Computed values

| Crystal | Symmetry | System | Theory | Result | observed |
|---|---|---|---|---|---|
| TlAgI₂ | #140 | ε_biax = -0.5% in the (001) plane | PBEsol | a 8.165 Å; length of lattice vector c 7.609 Å; mass per unit volume 7.412 g/cm3; mean nearest-neighbor separation 3.007 Å; shortest I–neighbor distance in the first coordination shell 2.826 Å; distance from I to its farthest first-shell neighbor 2.826 Å | unstrained TlAgI2 (I4/mcm): a = 8.35, c = 7.66 Å (300 K, X-ray diffraction) |
| Pt₅CoGeSi₅ | #6 | - | PBE | a 6.036 Å; lattice parameter b 3.407 Å; length of lattice vector c 8.444 Å; mass per unit volume 11.94 g/cm3; mean nearest-neighbor separation 2.426 Å; ∠(a, c) of the conventional cell 92.05 deg | - |